Simulation summary

Task: estimate the r2SCAN meta-GGA result for MgCdHg4S6 (#8).
Answer: volume 25.4 Å³/atom

Q: What does r2SCAN meta-GGA give for Rh6CuAg7 (#38)?
A: The volume is 15.4 Å³/atom.

Task: estimate the MACE-MPA-0 (machine-learned potential) result for Mg2CdZnTe4 (#160).
Answer: volume 33.8 Å³/atom

Task: estimate the SevenNet-l3i5 (machine-learned potential) result for RuIr2Co2 (#164).
Answer: volume 13.1 Å³/atom

As measured, Au (Fm-3m) has a volume of 16.88 Å³/atom (293 K, diffraction).
Q: What does r2SCAN meta-GGA give for fcc gold?
A: The volume is 17.6 Å³/atom.

Q: What does MACE-MPA-0 (machine-learned potential) give for ZrRu2SiGe (#107)?
A: The volume is 16.5 Å³/atom.

Q: What does r2SCAN meta-GGA give for AgSn (#194)?
A: The volume is 23.2 Å³/atom.

Task: estimate the rev-vdW-DF2 result for Bi4As4Se8Te3S (#6).
Answer: volume 27.1 Å³/atom